Simulation summary

1. hexagonal NbMn$_6$Ga$_2$Ge$_4$ (P6/mmm): DFT-r2SCAN energy of formation -0.19 eV per atom
2. orthorhombic RbNaTe$_3$ (Cmc2$_1$): r2SCAN+rVV10 net moment 0.00 μB per atom
3. SrS2 (I4/mcm): DFT-r2SCAN net moment 0.00 μB per atom
4. orthorhombic CuInTe$_2$ (Pna2$_1$): DFT-PBE volume 31.3 Å³ per atom [experimental value: CuInTe2 (I-42d): volume 29.33 Å³/atom (diffraction)]
5. triclinic BaNbO$_2$(OH)$_3$ (P1): r2SCAN+rVV10 energy of formation -2.24 eV per atom
6. orthorhombic FePO$_4$ (C222): DFT-r2SCAN density 1.69 g/cm³, cohesive energy 5.31 eV/atom [experimental value: FePO4 (α, trigonal, P3121): density 3.05 g/cm³ (298 K, average of several determinations, X-ray crystal structure)]
7. orthorhombic PuCoC$_2$ (Amm2): DFT-r2SCAN net moment 0.00 μB per atom
8. cubic Fe$_2$CoIr (Fm$\bar{3}$m): DFT-r2SCAN net moment 2.31 μB per atom
9. tetragonal BiPd$_2$O$_4$ (I4$_1$/a): r2SCAN+rVV10 density 9.38 g/cm³, energy above competing phases -34 meV/atom, cohesive energy 4.18 eV/atom, states at Fermi level 0.55 per eV per atom
10. trigonal CsTm(SO$_4$)$_2$ (P$\bar{3}$m1): DFT-HSE06 (remark: 4f levels left out) calculated least direct gap 7.55 eV
11. orthorhombic Zn(OH)F (Pnma): r2SCAN+rVV10 energy of formation -1.82 eV per atom
12. tetragonal Tl$_2$BaCl$_4$ (P4/mmm): r2SCAN+rVV10 net moment 0.00 μB per atom
13. rhombohedral NiMn$_2$Cr$_2$Se$_6$ (R$\bar{3}$): DFT-r2SCAN density 5.76 g/cm³, energy above competing phases 65 meV/atom, cohesive energy 3.76 eV/atom
14. rhombohedral LaEuY$_3$N$_5$ (R3m): DFT-r2SCAN volume 15.7 Å³ per atom
15. monoclinic CaAlF$_5$ (C2/c): DFT-r2SCAN calculated least direct gap 7.83 eV
16. hexagonal HfWN$_2$ (P6$_3$/mmc): DFT-r2SCAN volume 10.9 Å³ per atom
17. cubic Ce$_3$Te (Pm$\bar{3}$m): DFT-PBE energy of formation -0.61 eV per atom
18. BaBiTeS2 (Cmce): r2SCAN+rVV10 density 5.94 g/cm³, cohesive energy 3.85 eV/atom, states at Fermi level 0.151 per eV per atom
19. VOF (P213): r2SCAN+rVV10 largest atomic moment 1.59 μB, magnetisation 0.79 T, size of the spin polarisation at Fermi level 100 %, lead of parallel spins over the best other order 125 meV per magnetic atom
20. tetragonal AgInGeSe$_4$ (I$\bar{4}$): r2SCAN+rVV10 volume 26.0 Å³ per atom
21. Fe3Ir4Ga (P-3m1): DFT-r2SCAN energy of formation -0.26 eV per atom
22. BiVO4 (P21/m): DFT-PBE volume 16.4 Å³ per atom [experimental value: BiVO4 (Pbcn): volume 13.44 Å³/atom (diffraction)]
23. HfCoGa (P-62m): DFT-r2SCAN bulk modulus 156 GPa
24. rhombohedral Hf$_2$MnIr (R$\bar{3}$m): DFT-r2SCAN volume 17.5 Å³ per atom